Computed values

[DFT-PBEsol] cubic Ag (space group Fm-3m, cubic): Poisson's ratio (Hill average) = 0.364, longitudinal speed of sound in a polycrystal = 3.933 km/s, transverse speed of sound in a polycrystal = 1.817 km/s, elastic Debye temperature = 238.8 K [measured: Poisson's ratio 0.38 (fcc), longitudinal speed of sound 3704 m/s (isotropic, derived from tabulated elastic moduli), transverse speed of sound 1.59 km/s (polycrystal, 293 K), Debye temperature 214 K (from elastic constants)]
[DFT (LDA)] Li (space group Im-3m): Poisson's ratio (Hill average) = 0.375 [measured: Poisson's ratio 0.36 (bcc, 298 K)]
[DFT-r2SCAN] rock-salt ZrN (space group Fm-3m): Poisson's ratio (Hill average) = 0.251, longitudinal speed of sound in a polycrystal = 8.096 km/s, transverse speed of sound in a polycrystal = 4.665 km/s, elastic Debye temperature = 672.3 K [measured: Poisson's ratio 0.26, Debye temperature 515 K (B1, calorimetric, computed per mole of metal atoms only, low-temperature specific heat)]
[PET-OMat-S (machine-learned potential)] Al4AsSb3 (space group P-43m): Poisson's ratio (Hill average) = 0.255, Vickers hardness (empirical estimate) = 4.581 GPa, longitudinal speed of sound in a polycrystal = 4.804 km/s, transverse speed of sound in a polycrystal = 2.755 km/s, elastic Debye temperature = 298.4 K